Q: What does r2SCAN give for orthorhombic TlVO3 [Pma2, No. 28]?
A: The formation energy is -2.08 eV/atom.

Task: estimate the r²SCAN+rVV10 result for cubic Sc3TiRh4SbTe3 [P-43m, No. 215].
Answer: formation energy -1.12 eV/atom

Task: estimate the r2SCAN result for Nb2WRe5N12 [Cm].
Answer: formation energy -0.28 eV/atom

Q: What does r²SCAN+rVV10 give for SrTeSe3 [P212121]?
A: The formation energy is -0.97 eV/atom.

Task: estimate the r²SCAN+rVV10 result for monoclinic Pt2Cu [C2/m, No. 12].
Answer: formation energy -0.13 eV/atom

Task: estimate the r2SCAN result for monoclinic Nb2O5 [P2_1/c, No. 14].
Answer: formation energy -2.85 eV/atom
In experiments on Nb2O5 (phase not stated), the formation enthalpy is -455.2 kcal/mol (298 K, combustion calorimetry).

Q: What does r²SCAN+rVV10 give for monoclinic Ag2Nb3O7F3 [Cc, No. 9]?
A: The formation energy is -2.52 eV/atom.

Q: What does r2SCAN give for tetragonal K16Hg5Te8 [P4/mmm, No. 123]?
A: The formation energy is -0.99 eV/atom.

Q: What does r2SCAN give for cubic ScTaC2 [Fd-3m, No. 227]?
A: The formation energy is -0.83 eV/atom.

Q: What does HSE06+D3 give for orthorhombic ZnSnS2 [Pnma, No. 62]?
A: The formation energy is -0.69 eV/atom.

Q: What does r2SCAN give for orthorhombic NaCaPO4 [Pnma, No. 62]?
A: The formation energy is -2.87 eV/atom.
Experiment gives NaCaPO4 (beta, orthorhombic low-temperature phase, Pna21) a formation enthalpy of -2018 kJ/mol (powder, 298.15 K, acid-solution calorimetry in 5 N HCl).

Task: estimate the r²SCANh result for orthorhombic Sr7Cu16SnO24 [Pmm2, No. 25].
Answer: formation energy -1.47 eV/atom

Q: What does r2SCAN give for hexagonal Au7Hg [P-6m2, No. 187]?
A: The formation energy is 0.02 eV/atom.

Q: What does r²SCAN+rVV10 give for Ra2PdHO2 [Immm]?
A: The formation energy is -1.72 eV/atom.

Task: estimate the r²SCAN+rVV10 result for monoclinic Ac2MgHfS6 [P2_1/c, No. 14].
Answer: formation energy -2.22 eV/atom

Q: What does r²SCAN+rVV10 give for tetragonal MgCdSn2P4 [I-4, No. 82]?
A: The formation energy is -0.28 eV/atom.

Task: estimate the r2SCAN result for triclinic Cs8Hf2Zr2Ti11GeO35Te [P1, No. 1].
Answer: formation energy -3.04 eV/atom

Task: estimate the r²SCAN+rVV10 result for PbTiI6 [P-3m1].
Answer: formation energy -0.78 eV/atom

Q: What does r2SCAN give for Ge3Nb3O14 [P-1]?
A: The formation energy is -2.21 eV/atom.

Task: estimate the r2SCAN result for Sc2Os3Ga [P63/mmc].
Answer: formation energy -0.43 eV/atom

Task: estimate the r²SCAN+rVV10 result for orthorhombic GeSbTe [Imm2, No. 44].
Answer: formation energy 0.00 eV/atom

Task: estimate the r2SCAN result for orthorhombic AlIr2O6 [Pbcn, No. 60].
Answer: formation energy -1.50 eV/atom

Task: estimate the r²SCAN+rVV10 result for rhombohedral La4C9 [R3c, No. 161].
Answer: formation energy -0.30 eV/atom

Q: What does PBEsol give for cubic LiCu4Ge [F-43m, No. 216]?
A: The formation energy is -0.01 eV/atom.